First-principles data

DFT (r2SCAN) gives Ta substituting for Hf (next to 4 C and 2 N) in Hf2NbCN2 (I4mm) (1 in 10) an a of 3.187 Å, a lattice constant c of 13.61 Å, an avg. dopant–NN distance (6 neighbors) of 2.248 Å and a per-atom volume change ΔV/V_0 of -0.682 %.
hybrid DFT (HSE06) gives Ir2Pt (P-3m1, #164) an electronic density of states near the Fermi level (within about 0.2 eV) of 0.849 states/eV per atom and an average band velocity magnitude at E_F of 6.146 10⁵ m/s.
rev-vdW-DF2 gives a neutral missing Rh atom (next to 6 Mg and 2 Sn) in Mg5Rh6Sn (C2/m, #12) (36-atom supercell, elemental reference states) (remark: doubtful: it includes the strain energy of another functional's geometry) a formation enthalpy of 0.9 eV.
rVV10 predicts that a sheet of AlSiTe (R-3m) (1 layer) has a formation energy per atom of -0.2 eV atom⁻¹.
DD-RSH-CAM gives Bi2OS2 (P4/nmm, #129) a computed maximum bandgap in the neighbourhood of the Fermi energy of 1.382 eV and a computed gap between the highest occupied and lowest unoccupied levels of 1.382 eV. Measurements on it find a band gap of 0.99 eV (tetragonal layered, CeOBiS2 type, powder, diffuse reflectance).
DFT (r2SCAN) gives the (11-20) surface of Sc3GeS2 (P-3m1, #164) (7.4 Å thick film) an average nearest-neighbor distance ⟨d_NN⟩ of 2.567 Å, a slab thickness between the outermost nuclei of 6.227 Å and a shortest nearest-neighbor distance of 2.492 Å.
DFT-PBEsol gives Sc5Zn4Al (P4/mmm) an elastic stiffness coefficient c33 of 110.4 GPa, an elastic stiffness coefficient c44 of 77.97 GPa, a ν_H of 0.258, a longitudinal wave velocity of the polycrystalline aggregate of 5.609 km s⁻¹, a S-wave velocity of the polycrystalline material of 3.205 km s⁻¹ and a Debye temperature from elastic constants of 403.5 K.
AM05 predicts that HfTiMo2N2 (Pm, #6) has an electronic density of states near the Fermi level (within about 0.4 eV) of 0.464 states/eV per atom.